We ran AM05 on AlGa3In2N6 (Cm) and found that its E_f is -0.51 eV per atom.
We ran DFT (LDA) on a freestanding sheet of MoSTe (Cm) (1 monolayer) (remark: doubtful: it includes the strain energy of another functional's geometry) and found that its E_f is -0.64 eV per atom.
We ran PET-OMat-S (machine-learned potential) on AsNb3P3Ta (Cm) and found that its E_f is -0.88 eV per atom.
We ran PBEsol+D3(BJ) on GeO8Si3 (Cmmm) and found that its E_f is -2.57 eV per atom.
When Sr2HfSnO6 (I4/m) is calculated with MACE-MPA-0+D3(BJ) (machine-learned potential), the E_f is -3.09 eV per atom.
When Al4GaInP6 (Cm) is calculated with DFT-PBEsol, the E_f is -0.48 eV per atom.
When tetragonal O3SnSr (I4/mcm) is calculated with DFT-r2SCAN, the E_f is -2.51 eV per atom.
When Zr3GeO8 (I-42m) is calculated with DFT-PBEsol, the E_f is -3.13 eV per atom.
When wurtzite OZn is calculated with PBE+D3(BJ), the E_f is -1.43 eV per atom. Experiment gives it a formation enthalpy of -348.28 kJ/mol (zincite, 298 K).
We ran DFT-r2SCAN on Co2Fe3Ni7 (P2/m) and found that its E_f is -0.12 eV per atom.
We ran DFT (LDA) on MgNbO6Ta (P-421m) (remark: doubtful: it includes the strain energy of another functional's geometry) and found that its E_f is -3.16 eV per atom.
When GeSe2 (I-42d) is calculated with DFT (LDA) (remark: doubtful: it includes the strain energy of another functional's geometry), the E_f is -0.15 eV per atom. When GeSe2 (phase not stated) is measured, the formation enthalpy is -93.2 kJ/mol (298.15 K).
When Ta3NbN4 (Cmm2) is calculated with r²SCAN+SOC (remark: doubtful: it includes the strain energy of another functional's geometry), the E_f is -1.33 eV per atom.
When a freestanding sheet of In4S2SeTe (Pm) (1 monolayer) is calculated with r²SCAN+D4 (remark: doubtful: it includes the strain energy of another functional's geometry), the E_f is -0.58 eV per atom.
When ClCs4F2I (P4/m) is calculated with PBE+D4 (remark: doubtful: it includes the strain energy of another functional's geometry), the E_f is -2.23 eV per atom.
When SSeSn (P3m1) is calculated with r²SCAN+D3(BJ) (remark: doubtful: it includes the strain energy of another functional's geometry), the E_f is -0.49 eV per atom.
We ran rSCAN on MgSc3In3HfO12 (C2) (remark: doubtful: it includes the strain energy of another functional's geometry) and found that its E_f is -2.78 eV per atom.
When AlCdHgPd (Pm) is calculated with DFT-r2SCAN (remark: doubtful: it includes the strain energy of another functional's geometry), the E_f is -0.22 eV per atom.
We ran DFT-PBE on δ′-NNb and found that its E_f is -1.11 eV per atom. As measured, NNb (phase not stated) has a formation enthalpy of -236.4 kJ/mol (298.15 K).
We ran PET-OMat-S (machine-learned potential) on HfS4Sn (Imma) and found that its E_f is -0.93 eV per atom.
We ran SCAN on corundum-type O3Ti2 (R-3c) (remark: doubtful: it includes the strain energy of another functional's geometry) and found that its E_f is -3.24 eV per atom. Experiment gives O3Ti2 (R-3c) a formation enthalpy of -3.1526 eV/atom (β, 298 K).
We ran PBE+D3(BJ) on Ge2N2O (Cmc21) (remark: doubtful: it includes the strain energy of another functional's geometry) and found that its E_f is -0.54 eV per atom.
When D0a NbNi3 is calculated with DFT-PBEsol, the E_f is -0.33 eV per atom. Experimentally, it has a formation enthalpy of -127.2 kJ/mol, or -0.3296 eV/atom (powder, calorimetry).
We ran DFT-PBEsol on AgGa6Hf4Zn (C2/m) and found that its E_f is -0.39 eV per atom.
We ran DFT-PBE on AlGaInO6Y (R3) (remark: doubtful: it includes the strain energy of another functional's geometry) and found that its E_f is -2.39 eV per atom.
When FeI4Li (C2/m) is calculated with rev-vdW-DF2, the E_f is -0.75 eV per atom.
When Al2AsIn2Sb3 (Cmm2) is calculated with DFT-PBEsol, the E_f is -0.12 eV per atom.
We ran WC on As2HgK4 (R-3m) (remark: doubtful: it includes the strain energy of another functional's geometry) and found that its E_f is -0.43 eV per atom.
When Ge8S3SeSn4Te8 (P3m1) is calculated with DFT-PBE, the E_f is -0.19 eV per atom.
When As4Cd2GeSi (I-4) is calculated with SevenNet-0 (machine-learned potential), the E_f is -0.12 eV per atom.
When Ge3N8Si3 (Cc) is calculated with DFT-PBEsol (remark: doubtful: it includes the strain energy of another functional's geometry), the E_f is -0.65 eV per atom.
When Al6CuPt2 (P-3m1) is calculated with DFT (LDA) (remark: doubtful: it includes the strain energy of another functional's geometry), the E_f is -0.67 eV per atom.